ordered Cu3Sn0.5Ge0.5 [Pmm2, No. 25], -0.8% [010] uniaxial strain by PBE => calculated electronic band gap 0.0 eV
SiGeO4 [P1], at 2 GPa by r2SCAN => calculated electronic band gap 5.0 eV
magnesium zirconium trioxide (MgZrO3) [Cm, No. 8] by HSE06@PBE => calculated electronic band gap 4.9 eV
BaO6PbZr2 [Pmm2, No. 25], (001)-plane biaxial strain: +2% by HSE06@PBE => calculated electronic band gap 4.7 eV
CrNiSe2 [P-3m1, No. 164], under 7.5 GPa by HSE06 => calculated electronic band gap 0.0 eV
HfO6Pb2Ti [P4mm, No. 99] by HSE06 => calculated electronic band gap 3.6 eV
ordered Ge0.8Si0.2 [I-4m2, No. 119] by HSEsol => calculated electronic band gap 0.9 eV; vs observed: Ge0.8Si0.2 (diamond, random alloy, Fd-3m): band gap = 0.85 eV (300 K)
ordered Ga0.5Al0.5N [Cm, No. 8], (001)-plane biaxial strain: -1% by PBE => calculated electronic band gap 2.8 eV
Ba2O6TiZr [P4/mmm, No. 123], +0.8% [001] uniaxial strain by AM05 => calculated electronic band gap 2.1 eV; vs observed: unstrained Ba2O6TiZr (alloy, Pm-3m): band gap = 3.3 eV (diffuse reflectance)
Ba2ZrSnO6 [P4/mmm], at 10 GPa by PBE => calculated electronic band gap 2.6 eV; vs observed: BaZr0.5Sn0.5O3 (alloy, Pm-3m) at ambient pressure: band gap = 4.2 eV (UV-vis diffuse reflectance at room temperature)
N8TeWZn6 [Pm, No. 6], +2.4% [001] uniaxial strain by LAK => calculated electronic band gap 1.8 eV
scandium oxysulphide (Sc2O2S) [I4/mmm, No. 139] by RPBE => calculated electronic band gap 1.8 eV
Co3Pd [P-6m2, No. 187] by rSCAN => calculated electronic band gap 0.0 eV
scandium orthotantalate (ScTaO4) [I-4m2, No. 119], +3% [100] uniaxial strain by PBEsol => calculated electronic band gap 2.6 eV
magnesium silicon nitride (MgSiN2) [R3m, No. 160], (0001)-plane biaxial strain: -3% by HSE06@PBE => calculated electronic band gap 2.9 eV; vs observed: unstrained MgSiN2 (wurtzite-type superstructure, orthorhombic, Pna21): band gap = 5.6 eV (powder, X-ray absorption and emission spectroscopy)
Ge2SbScTe5 [P3m1, No. 156], (0001)-plane biaxial strain: +1.5% by GW (G0W0 from PBEsol) => calculated electronic band gap 0.5 eV